With RPA, we obtain for YbAl2 (Fd-3m) (on the r2SCAN structure) a crystal cohesive energy of 3.21 eV per atom.
Calculations on Mg2Si (Fm-3m) with DFT (r2SCAN) (remark: of the electrons alone, at long wavelengths) yield a refractive index (RI) of 3.52. Measurements on Mg2Si (Fm-3m) find a refractive index of 3.65.
With PET-OMATPES (a learned potential that was trained on r2SCAN), at its own relaxed structure and not DFT's, we obtain for rock-salt LaN (Fm-3m) a formation energy per atom of -1.54 eV per atom. Measurements on LaN (Fm-3m) find a formation enthalpy of -71.5 kcal/mol (298 K).
With optB88-vdW, we obtain for CsGdHgSe3 (Cmcm) a Gd spin moment of 6.88 Bohr magnetons.
Calculations on B33 NiZr with DFT (PBEsol) yield a mean atomic volume of 16.1 Å3/atom. Measurements on NiZr (Cmcm) find a volume of 16.65 Å³/atom (diffraction).
Calculations on cubic Mo4GaS8 with DFT-LDA yield a mean atomic volume of 17.0 Å3/atom. Experiment gives it a volume of 17.77 Å³/atom (diffraction).
Calculations on monoclinic KSb5S8 (#7) with vdW-DF-cx yield a formation energy per atom of -0.45 eV per atom.
With HSE06, corrected for spin-orbit coupling, we obtain for cubic beryllium telluride (#216) a calculated direct gap Eg^dir of 4.11 eV. As measured, it has a smallest direct gap of 4.1 eV (zinc blende, 300 K, optical reflection).